Ge4Si5C3 (space group Cm), at 4 GPa by PBEsol (remark: doubtful: this method may have relaxed the cell to another structure than the given one) -> mean atomic volume 17 Å³/atom
kagome FeGe, uniaxial strain ∥ [0001]: +1.5% by r2SCAN -> total magnetic moment per atom 1.1 μ_B/atom; vs lab value: unstrained FeGe (cubic B20, P213): saturation moment per atom 0.5 μB
CdHfNbC (space group P2/m) by r²SCAN+SOC -> ΔE_f -0.5 eV atom⁻¹
SiN2 (space group Pa-3), -2.4% uniaxial strain along [001] by PBEsol -> CBM effective mass 0.66 m_0
rock-salt InTe, uniaxial strain ∥ [111]: -2.4% by PBEsol -> DOS near E_F (about ±0.2 eV) 0.449 states/eV per atom, Fermi-surface average of v_F 10.31 10⁵ m/s, E(ε) − E(0) 2.191 meV/atom, uniaxial stress σ (positive in tension) -0.908 GPa
monoclinic NbB2F8 (space group C2/m), with the lattice vectors of VB2F8 by r²SCAN+D3(BJ) -> DOS near E_F (about ±0.4 eV) 0.606 states/eV per atom
trigonal SrTa2O6 (space group P-31m) by MS0 -> mean atomic volume 15 Å³/atom; vs lab value: SrTa2O6 (Pnma): volume 13.12 Å³/atom (diffraction)
tetragonal ordered Mg0.5Cd0.5Y3Si2 (space group P4/mmm) by MACE-MPA-0 (machine-learned potential) (remark: without LO-TO splitting) -> highest optical phonon frequency at Γ 239 1/cm
La2FeIr4Ga3 (space group P-4m2) by PBEsol (remark: not the ground state; without LO-TO splitting) -> highest optical phonon frequency at Γ 250 1/cm
orthorhombic InGa2Y3N6 (space group Amm2) by PET-OMat-S (machine-learned potential) -> frequency of the lowest Γ-point optical mode (negative values denote imaginary frequencies) -248.3 1/cm
TaSe5 (space group Cmcm), +0.5% biaxial strain in the (100) plane by HSE06+D3(BJ) -> mean atomic volume 23 Å³/atom
tetragonal Fe4Pt3Ni (space group I4/mmm) by LDA (VWN) -> DOS near E_F (about ±0.2 eV) 0.706 states/eV per atom, spin polarization P close to the Fermi level -31.85 %, largest atomic spin magnetic moment 2.742 μB
orthorhombic Ta5Bi (space group Cmmm) by r2SCAN -> DOS near E_F (about ±0.2 eV) 0.649 states/eV per atom
tetragonal YbFe2Ge2 (space group I4/mmm), magnetic ordering: ferromagnetic by PBEsol+SOC (remark: 4f moments left out) -> DOS near E_F (about ±0.4 eV) 0.875 states/eV per atom, largest atomic spin magnetic moment 1.835 μB, maximum absolute site-resolved orbital moment m_orb 0.059 μB
monoclinic NiSn (space group C2/m) by BEEF-vdW -> DOS near E_F (about ±0.2 eV) 0.392 states/eV per atom
CoPd2 (space group C2/m), no spin by HSE12s -> DOS near E_F (about ±0.2 eV) 0.454 states/eV per atom
tetragonal LiY2Cu2 (space group P4/mbm), pressure: 8 GPa by PBEsol -> calculated energy gap 0.0 eV
monoclinic Fe5CoNi (space group Cm), -1.5% equibiaxial strain in (100) by r2SCAN -> DOS near E_F (about ±0.2 eV) 0.631 states/eV per atom, spin polarization P close to the Fermi level -59.79 %, largest atomic spin magnetic moment 2.885 μB, E(ε) − E(0) 5.457 meV/atom, ⟨σ_∥⟩ (tension positive) -4.929 GPa
hexagonal Nb2AlN (space group P63/mmc), -2.4% equibiaxial strain in (10-10) by PBEsol -> DOS near E_F (about ±0.2 eV) 0.345 states/eV per atom, E(ε) − E(0) 18.80 meV/atom, ⟨σ_∥⟩ (tension positive) -8.549 GPa
orthorhombic Ga2AlAs3 (space group Cmc21), ordered, space group Cmc21, 56% unlike pairs by HSE06 -> calculated energy gap 1.7 eV
orthorhombic PtSn4 (space group Ccce), uniaxial strain ∥ [100]: +0.5% by r2SCAN -> mean atomic volume 24 Å³/atom; vs lab value: unstrained PtSn4 (Ccce): volume 23.39 Å³/atom (diffraction)
tetragonal InS (space group I4/mmm), pressure: 1.5 GPa by HSE06 -> calculated energy gap 0.7 eV; vs lab value: InS (orthorhombic, Pnnm) at ambient pressure: band gap 2.07 eV (4.2 K)
NaNbS2 (space group P-6m2), -3% biaxial strain in the (0001) plane by LDA+SOC -> calculated min. direct gap 1.437 eV
hexagonal YPt3B2 (space group P6/mmm) by r²SCAN+SOC -> DOS near E_F (about ±0.2 eV) 0.548 states/eV per atom